Computed values

[LDA] trigonal gallium aluminum nitride (GaAl2N3) (P-3m1), uniaxial strain ε = +2% along [11-20]: average volume per atom = 9 Å3/atom
[WC] orthorhombic In3Al2P3As2 (Imm2), biaxially strained by -2% in the (001) plane: average volume per atom = 24 Å3/atom
[r2SCAN+D3(BJ)-ATM] trigonal cesium scandium bismuth hydride (CsScBiH) (P3m1): average volume per atom = 34 Å3/atom
[SCAN] ScCu2Ga (P4/mmm): average volume per atom = 15 Å3/atom; vs experiment: ScCu2Ga (Fm-3m): volume 14.59 Å³/atom (diffraction)
[sX-LDA] CuIn2PSe2 (I-4m2): average volume per atom = 25 Å3/atom
[PET-OMat-S (machine-learned potential)] tetragonal manganese sulfide (MnS) (I-4m2) (remark: doubtful): average volume per atom = 23 Å3/atom; vs experiment: MnS (F-43m): volume 21.95 Å³/atom (diffraction)
[r2SCAN] trigonal LaZrSbO6 (P312): average volume per atom = 15 Å3/atom
[HSE06] L12 Ni3Co (Pm-3m), +0.8% biaxial strain in the (001) plane (remark: doubtful: the cells may be in different spin or electronic states, so their differences needn't come from the stated change): average volume per atom = 11 Å3/atom